Computed values

formula  space group  system  method  remark  result  experimental value
Pb2MgMoO6  C2/m  -  r²SCAN  -  E_onset (α = 10 μm⁻¹) 2.508 eV; reflectivity at 589 nm 27.18 %; refractive index at 589 nm 3.178; extinction coefficient k at 589 nm 0.006; refractive index at 193 nm 2.229; extinction coefficient k at 193 nm 1.269  -
Mo1 S1 Se3 Sn1  Pm  -  r²SCAN+SOC  doubtful: the average over energy may be far from the value at the Fermi level itself, and can even change the other way  mean density of states in a window of roughly ±0.2 eV centred on EF 0.311 states/eV per atom  -
Mo8 Nb1  I4/mmm  -  PET-OMat-S (machine-learned potential)  without LO-TO splitting  maximum zone-center phonon frequency (no LO-TO splitting) 258 1/cm  -
Ge3 V5  P6_3/mcm  (0001)-plane biaxial strain: +3%  r²SCAN  doubtful  average volume per atom 14.9 Å^3/atom  unstrained Ge3 V5 (P63/mcm): volume = 14.23 Å³/atom (diffraction)
Co2 Fe1 Zr2  Immm  -  PBEsol  -  average volume per atom 14.9 Å^3/atom  -
Mg1 Pb1 Se2  P4/mmm  -  PET-OMat-S (machine-learned potential)  -  average volume per atom 26.2 Å^3/atom  -
Pt2 Se5 Te1 V1  P3m1  -  PBEsol  doubtful: it includes the strain energy of another functional's geometry  heat of formation -0.39 eV atom⁻¹  -
Co2Ag3Ru3  Amm2  -  PBEsol+DMFT  -  calculated bandgap 0.00 eV  -